Computed values

compound, symmetry, case, theory, remark, result, measured
Ti2ZrGeO8, "C222, no. 21", "neutral Ti antisite on the Zr site, 72-atom cell", RS-DDH, -, theoretical widest band gap in the vicinity of the Fermi level 4.429 eV; theoretical gap between the highest occupied and lowest unoccupied levels 4.429 eV, -
PbSiO3, "P2/c, no. 13", -, rSCAN, -, theoretical widest band gap in the vicinity of the Fermi level 3.463 eV; theoretical gap between the highest occupied and lowest unoccupied levels 3.463 eV, -
PbC2N2S2, "C2/c, no. 15", "neutral interstitial N, 28-atom cell", HISS, -, theoretical widest band gap in the vicinity of the Fermi level 2.180 eV; theoretical gap between the highest occupied and lowest unoccupied levels 2.180 eV; net spin magnetic moment per cell 1 μ_B; largest local spin magnetic moment μ_spin 0.229 μ_B, -
InAgMg2Se4, "I-42m, no. 121", -, DD-r2SCANH, -, theoretical widest band gap in the vicinity of the Fermi level 2.695 eV; theoretical gap between the highest occupied and lowest unoccupied levels 2.695 eV, -
Tl2GeSe3, "P-1, no. 2", -, DFT-LDA, -, theoretical widest band gap in the vicinity of the Fermi level 0.997 eV; theoretical gap between the highest occupied and lowest unoccupied levels 0.997 eV, band gap 1.7 eV (triclinic)
VOF, "P4_12_12, no. 92", "neutral Li at an interstitial site, 24-atom cell", r2SCAN meta-GGA, -, theoretical widest band gap in the vicinity of the Fermi level 0.220 eV; theoretical gap between the highest occupied and lowest unoccupied levels 0.000 eV, -
Bi5SbSe3Te6, -, "neutral missing Te atom (site 5 of 6) in a sheet, 30-atom cell", HSE06 hybrid DFT, -, theoretical widest band gap in the vicinity of the Fermi level 0.428 eV; theoretical gap between the highest occupied and lowest unoccupied levels 0.428 eV, -
BiTlNaCs, "R3m, no. 160", -, HSEsol, -, theoretical widest band gap in the vicinity of the Fermi level 0.801 eV; theoretical gap between the highest occupied and lowest unoccupied levels 0.801 eV, -
WCaO4, "C2/c, no. 15", "Zr substitutional on Ca, 1 in 4", HSE06 hybrid DFT, "doubtful: the moment doesn't fit the electron count, so bands are partly filled on this k-mesh", theoretical widest band gap in the vicinity of the Fermi level 3.073 eV; theoretical gap between the highest occupied and lowest unoccupied levels 0.000 eV; net spin magnetic moment per cell 1.5 μ_B; largest local spin magnetic moment μ_spin 0.773 μ_B, -
MgMoN2, P63/mmc, "Sc substituting for Mg, 12.5% Sc", DD-PBE0, doubtful, theoretical widest band gap in the vicinity of the Fermi level 0.691 eV; net spin magnetic moment per cell 0.500 μ_B; largest local spin magnetic moment μ_spin 0.063 μ_B, -
VCu3S2Te2, "Cmm2, no. 35", "neutral Cu antisite on the S site, 32-atom cell", HSEsol, -, theoretical widest band gap in the vicinity of the Fermi level 0.823 eV; theoretical gap between the highest occupied and lowest unoccupied levels 0.823 eV; net spin magnetic moment per cell 1 μ_B; largest local spin magnetic moment μ_spin 1.166 μ_B, -
ordered In0.25Ga0.75Se0.875S0.125, "P3m1, no. 156", "As substitutional on Se (site 3 of 7), 1 in 21", r2SCAN meta-GGA, -, theoretical widest band gap in the vicinity of the Fermi level 0.665 eV; theoretical gap between the highest occupied and lowest unoccupied levels 0.000 eV, -
K3NaCu2As2, Pm, "neutral As interstitial, 32-atom cell", SOGGA11, -, theoretical widest band gap in the vicinity of the Fermi level 0.700 eV; theoretical gap between the highest occupied and lowest unoccupied levels 0.000 eV, -
PtGa2In6O8, "Fm-3m, no. 225", "Pb substitutional on Ga, 1 in 4", HSE06 hybrid DFT, -, theoretical widest band gap in the vicinity of the Fermi level 2.150 eV; theoretical gap between the highest occupied and lowest unoccupied levels 0.000 eV; net spin magnetic moment per cell 1 μ_B; largest local spin magnetic moment μ_spin 0.051 μ_B, -
ordered Sc0.5Ga0.25Al0.25N, "P2/m, no. 10", "Cd substitutional on Al, 1 in 4", HSE06 hybrid DFT, -, theoretical widest band gap in the vicinity of the Fermi level 2.425 eV; theoretical gap between the highest occupied and lowest unoccupied levels 0.000 eV, -
In2Sc3YN6, "P3m1, no. 156", "P substitutional on N (site 1 of 6), 1 in 24", HSE06 hybrid DFT, -, theoretical widest band gap in the vicinity of the Fermi level 1.252 eV; theoretical gap between the highest occupied and lowest unoccupied levels 1.252 eV, -
TaNa2RbSe4, "I-42m, no. 121", "Br substitutional on Se, 1 in 16", HSE06 hybrid DFT, -, theoretical widest band gap in the vicinity of the Fermi level 1.949 eV; theoretical gap between the highest occupied and lowest unoccupied levels 0.782 eV; largest local spin magnetic moment μ_spin 0.638 μ_B, -
ordered Ga0.75Al0.25P, "P-1, no. 2", -, HSE12, -, theoretical widest band gap in the vicinity of the Fermi level 1.563 eV; theoretical gap between the highest occupied and lowest unoccupied levels 1.563 eV, -
Li8TeS3, Pm-3m, "Br substituting for Te, 1 in 4", DFT-LDA, -, theoretical widest band gap in the vicinity of the Fermi level 3.053 eV; theoretical gap between the highest occupied and lowest unoccupied levels 0.000 eV, -
Al4GaNAs4, "Cm, no. 8", "Be substitutional on Al (site 1 of 4), 8.33% Be", r2SCAN-L, -, theoretical widest band gap in the vicinity of the Fermi level 0.568 eV; theoretical gap between the highest occupied and lowest unoccupied levels 0.000 eV, -
MnCs3I5, "I4/mcm, no. 140", "neutral missing I atom (next to 1 Mn), 36-atom cell", HSE06 hybrid DFT, -, theoretical widest band gap in the vicinity of the Fermi level 2.939 eV; net spin magnetic moment per cell 19 μ_B; largest local spin magnetic moment μ_spin 4.599 μ_B, -
Bi3SbSeTe5, R3m, -, DD-r2SCANH, -, theoretical widest band gap in the vicinity of the Fermi level 0.717 eV; theoretical gap between the highest occupied and lowest unoccupied levels 0.717 eV, -
ordered In0.6Ga0.4P0.8As0.2, "I-4m2, no. 119", -, LC-ωPBE, -, theoretical widest band gap in the vicinity of the Fermi level 6.105 eV; theoretical gap between the highest occupied and lowest unoccupied levels 6.105 eV, -
SnCdAg2SSe3, "Cm, no. 8", -, HLE17, doubtful, theoretical widest band gap in the vicinity of the Fermi level 0.753 eV, -
chalcopyrite SnZnAs2, -, -, TASK, -, theoretical widest band gap in the vicinity of the Fermi level 0.800 eV; theoretical gap between the highest occupied and lowest unoccupied levels 0.800 eV, "band gap 0.7 eV (polycrystal, thermal gap from Arrhenius slope of high-temperature conductivity)"
antiperovskite Ca3SnO, Pm-3m, "Cl substituting for Sn, 1 in 7", HSE06 hybrid DFT, -, theoretical widest band gap in the vicinity of the Fermi level 0.741 eV; theoretical gap between the highest occupied and lowest unoccupied levels 0.000 eV, -
Ge7S2Se2Te3, "Cm, no. 8", "neutral Cu at an interstitial site, 56-atom cell", r2SCAN meta-GGA, -, theoretical widest band gap in the vicinity of the Fermi level 0.337 eV; theoretical gap between the highest occupied and lowest unoccupied levels 0.000 eV, -
SnGa2MgN4, "Pm, no. 6", "neutral O at an interstitial site, 32-atom cell", DSH, -, theoretical widest band gap in the vicinity of the Fermi level 2.691 eV; theoretical gap between the highest occupied and lowest unoccupied levels 2.691 eV, -
Mg6PSe5, "Cm, no. 8", close pair, HSE12, -, theoretical widest band gap in the vicinity of the Fermi level 2.708 eV; theoretical gap between the highest occupied and lowest unoccupied levels 2.708 eV, -
Ti2La2SiO9, "C2/m, no. 12", "Sn substitutional on Ti (site 1 of 2), 1 in 4", r2SCAN+rVV10, -, theoretical widest band gap in the vicinity of the Fermi level 3.515 eV; theoretical gap between the highest occupied and lowest unoccupied levels 3.515 eV, -
Ba2PN3, P-1, -, HSE06 hybrid DFT, -, theoretical widest band gap in the vicinity of the Fermi level 2.933 eV; theoretical gap between the highest occupied and lowest unoccupied levels 2.933 eV, -
VTi2O6, "P4_2/mnm, no. 136", "neutral H at an interstitial site, 36-atom cell", GAM, -, theoretical widest band gap in the vicinity of the Fermi level 1.069 eV; theoretical gap between the highest occupied and lowest unoccupied levels 0.000 eV, -